{"compound": "RhCo3Pt2", "space_group": "P2/m", "method": "DFT-r2SCAN", "mean atomic volume [Å^3/atom]": 13.3}
{"compound": "SrCF", "space_group": "C2/m", "method": "DFT-PBEsol", "mean atomic volume [Å^3/atom]": 17.3}
{"compound": "CaSnSe2", "space_group": "R-3m", "method": "PET-OMAD-S (machine-learned potential)", "mean atomic volume [Å^3/atom]": 26.3}
{"compound": "monoclinic HfPt2Ge3", "space_group": "Pm, No. 6", "method": "PET-OMat-S (machine-learned potential)", "remark": "doubtful: it relaxed to a cell whose proportions differ from the given one's by over 8%", "mean atomic volume [Å^3/atom]": 19.5}
{"compound": "In2GaAlSb3As", "space_group": "P1", "system": "-1% biaxial strain in the (001) plane", "method": "DFT-HSE06", "mean atomic volume [Å^3/atom]": 29.9}
{"compound": "tetragonal SrRhAl4Si2", "space_group": "P4/mmm, No. 123", "method": "DFT-HSE06", "mean atomic volume [Å^3/atom]": 18.3}
{"compound": "Cs4SeS5", "space_group": "Cm", "method": "DFT-PBEsol", "mean atomic volume [Å^3/atom]": 33.2}
{"compound": "rhombohedral Sc2C", "space_group": "R-3m, No. 166", "method": "DFT-r2SCAN", "mean atomic volume [Å^3/atom]": 17.7}
{"compound": "InP", "method": "AFQMC", "mean atomic volume [Å^3/atom]": 25.3, "experimental value": "volume = 25.27 Å³/atom (diffraction)"}
{"compound": "tetragonal LiCuGa2Se4", "space_group": "I-42m, No. 121", "method": "DFT-PBEsol", "mean atomic volume [Å^3/atom]": 22.0}
{"compound": "CrB-type YCo", "space_group": "Cmcm", "method": "DFT-PBEsol", "mean atomic volume [Å^3/atom]": 19.2}
{"compound": "tetragonal ordered Cd0.8Hg0.2Se", "space_group": "I-4m2, No. 119", "method": "Stillinger-Weber (force field)", "mean atomic volume [Å^3/atom]": 27.8}
{"compound": "MnCo3Ga4", "space_group": "P4/mmm", "method": "DFT-r2SCAN", "remark": "doubtful: the cells may be in different spin or electronic states, so their differences needn't come from the stated change", "mean atomic volume [Å^3/atom]": 12.2}
{"compound": "HfNi2Si2", "space_group": "I4/mmm", "method": "PET-OMat-S (machine-learned potential)", "mean atomic volume [Å^3/atom]": 13.5}
{"compound": "HfTiW6", "space_group": "Cmmm", "method": "DFT-PBEsol", "mean atomic volume [Å^3/atom]": 16.0}
{"compound": "tetragonal Ti3Li", "space_group": "P4/mmm, No. 123", "method": "DFT-r2SCAN", "mean atomic volume [Å^3/atom]": 18.3}
{"compound": "orthorhombic TiTaW4", "space_group": "Cmmm, No. 65", "method": "DFT-r2SCAN", "mean atomic volume [Å^3/atom]": 16.2}
{"compound": "cubic Sr2Ge", "space_group": "Fm-3m, No. 225", "system": "-1% uniaxial strain parallel to [111]", "method": "DFT-r2SCAN", "mean atomic volume [Å^3/atom]": 37.1, "experimental value": "unstrained Sr2Ge (Pnma): volume = 33.67 Å³/atom (diffraction)"}
{"compound": "rhombohedral CaAl2As2", "space_group": "R-3m, No. 166", "method": "r2SCAN-L", "mean atomic volume [Å^3/atom]": 23.1}
{"compound": "epsilon-In2S3", "system": "+1% biaxial strain parallel to (10-10)", "method": "DFT-r2SCAN", "mean atomic volume [Å^3/atom]": 22.5, "experimental value": "unstrained In2S3 (R-3c): volume = 21.83 Å³/atom (diffraction)"}
{"compound": "tetragonal Hf2Ge", "space_group": "I4/mcm, No. 140", "system": "-3% biaxial strain parallel to (001)", "method": "PET-OMat-S (machine-learned potential)", "mean atomic volume [Å^3/atom]": 18.7}
{"compound": "Nb3AsP2", "space_group": "P-6m2", "method": "DFT (LDA)", "mean atomic volume [Å^3/atom]": 15.8}
{"compound": "orthorhombic VSn", "space_group": "Cmmm, No. 65", "method": "HSEsol", "mean atomic volume [Å^3/atom]": 18.9}
{"compound": "NaLi3B2F10", "space_group": "C2/m", "system": "+0.5% biaxial strain in the (001) plane", "method": "BEEF-vdW", "mean atomic volume [Å^3/atom]": 11.5}
{"compound": "orthorhombic CsH2I", "space_group": "Pmmn, No. 59", "method": "mBEEF", "mean atomic volume [Å^3/atom]": 33.7}
{"compound": "monoclinic Na2Cu2SnTe4", "space_group": "C2/m, No. 12", "method": "DFT-HSE06", "mean atomic volume [Å^3/atom]": 26.8}
{"compound": "tetragonal NbZn2Al3", "space_group": "P4/mmm, No. 123", "method": "DFT-r2SCAN", "mean atomic volume [Å^3/atom]": 15.8}
{"compound": "cubic Li2AgSn", "space_group": "Fm-3m, No. 225", "method": "PET-MAD-S 1.6 (machine-learned potential)", "mean atomic volume [Å^3/atom]": 17.0, "experimental value": "volume = 17.68 Å³/atom (diffraction)"}
{"compound": "orthorhombic Cs2AsNO6", "space_group": "Pmm2, No. 25", "method": "DFT-r2SCAN", "mean atomic volume [Å^3/atom]": 19.1}
{"compound": "orthorhombic Fr2MgTe2", "space_group": "Ibam, No. 72", "method": "DFT-r2SCAN", "mean atomic volume [Å^3/atom]": 47.4}
{"compound": "triclinic Ag4S3O3", "space_group": "P1, No. 1", "system": "P = 2.5 GPa", "method": "DFT-HSE06", "mean atomic volume [Å^3/atom]": 16.3}
{"compound": "rhombohedral CsBrF2", "space_group": "R-3m, No. 166", "method": "DFT-r2SCAN", "mean atomic volume [Å^3/atom]": 31.0}